## BiInO<sub>4</sub> in Cmmm, -1.5% (001) biaxial strain
HSE06 results
theoretical E<sub>g</sub>^dir: 1.049 eV
ΔE vs. the undeformed cell: 4.688 meV/atom
mean biaxial stress (tension positive): -3.804 GPa

## boron nitride (BN) in F-43m, +3.6% [001] uniaxial strain, lateral dimensions fixed
HSE06 results
theoretical E<sub>g</sub>^dir: 10.27 eV
ΔE vs. the undeformed cell: 19.26 meV/atom
tension-positive uniaxial stress: 29.09 GPa
lab value: BN (hexagonal (h-BN), P63/mmc): smallest direct gap 6.45 eV (film, doped, 300 K, photocurrent excitation spectroscopy)